LDA run on GeSc2SiV2 [P4mm, #99], +2% uniaxial deformation along [100], cell otherwise fixed finished: density of states within about 0.2 eV of the Fermi level = 1.111 states/eV per atom, largest spin moment on one atom = 0.000 μB
PBE run on MoReS4, sheet, +0.5% uniaxial strain in its plane, at right angles to a shortest lattice vector finished: density of states within about 0.2 eV of the Fermi level = 0.555 states/eV per atom, energy relative to the unstrained cell = 0.190 meV/atom, uniaxial stress, positive in tension = 0.433 N/m
PBEsol run on PtSeTe [P3m1, #156], +2% [1-100] uniaxial strain finished: density of states within about 0.2 eV of the Fermi level = 0.343 states/eV per atom, mean Fermi velocity = 5.153 10⁵ m/s
rev-vdW-DF2 run on AgF6PdRb2 [Fm-3m, #225], keeping the K2PdAgF6 lattice finished: density of states within about 0.2 eV of the Fermi level = 0.376 states/eV per atom
PBEsol run on Pt3PdSi4 [Pm], -1.5% uniaxial strain along [100] finished: density of states within about 0.2 eV of the Fermi level = 0.230 states/eV per atom, energy relative to the unstrained cell = 1.920 meV/atom, uniaxial stress, positive in tension = -3.147 GPa
r2SCAN run on CaNb2O6Ta [Amm2, #38], keeping the BaTaNb2O6 lattice (remark: doubtful) finished: density of states within about 0.2 eV of the Fermi level = 0.251 states/eV per atom
optB88-vdW run on rock-salt cadmium(II) telluride finished: density of states within about 0.2 eV of the Fermi level = 0.462 states/eV per atom, mean Fermi velocity = 5.400 10⁵ m/s
r2SCAN run on TaW [Cmmm, #65] finished: density of states within about 0.2 eV of the Fermi level = 0.723 states/eV per atom, mean Fermi velocity = 6.572 10⁵ m/s
WC run on elemental ruthenium (Ru) [Fm-3m, #225] finished: density of states within about 0.2 eV of the Fermi level = 1.057 states/eV per atom, mean Fermi velocity = 6.969 10⁵ m/s, shear modulus (Hill average) = 199.8 GPa, Young's modulus (Hill average) = 499.6 GPa, elastic constant C11 = 511.7 GPa, elastic constant C12 = 244.2 GPa [observed: Ru (P63/mmc): shear modulus 172 GPa, Young's modulus 414 GPa (annealed)]
optB88-vdW run on CuO4Sn3 [P4mm, #99], biaxially strained by +2% in the (001) plane finished: density of states within about 0.2 eV of the Fermi level = 0.221 states/eV per atom
PBE run on AuGeLi2 [F-43m, #216], under an applied pressure of 4.5 GPa finished: density of states within about 0.2 eV of the Fermi level = 0.251 states/eV per atom, mean Fermi velocity = 9.974 10⁵ m/s, Drude plasma energy (mean over directions) = 6.852 eV, resistivity times mean free path, ρλ (mean over directions) = 10.81 10⁻¹⁶ Ω m²
GFN1-xTB (tight binding) run on Si4Ge3C [P-43m], +2% uniaxial strain along [111] finished: density of states within about 0.2 eV of the Fermi level = 0.127 states/eV per atom, energy relative to the unstrained cell = 3.477 meV/atom, uniaxial stress, positive in tension = 2.880 GPa
MS2 run on D03 Fe3Ga [Fm-3m, #225] finished: density of states within about 0.2 eV of the Fermi level = 0.954 states/eV per atom, mean Fermi velocity = 2.800 10⁵ m/s, spin polarisation near the Fermi level = -49.87 %, largest spin moment on one atom = 2.279 μB [observed: ordered moment 1.7 μB (for Fe)]
PBE run on Fe4Sb2Zr3 [P-62m, #189], +4.5% uniaxial deformation along [11-20], cell otherwise fixed (remark: doubtful: the average over energy may be far from the value at the Fermi level itself, and can even change the other way) finished: density of states within about 0.2 eV of the Fermi level = 0.832 states/eV per atom
PW91 run on Ta3TiC4 [Pmmm] (remark: doubtful: the k-mesh, or the interpolation on it, may be too coarse) finished: density of states within about 0.2 eV of the Fermi level = 0.336 states/eV per atom
r2SCAN run on P5Sn, atomically thin sheet finished: density of states within about 0.2 eV of the Fermi level = 0.368 states/eV per atom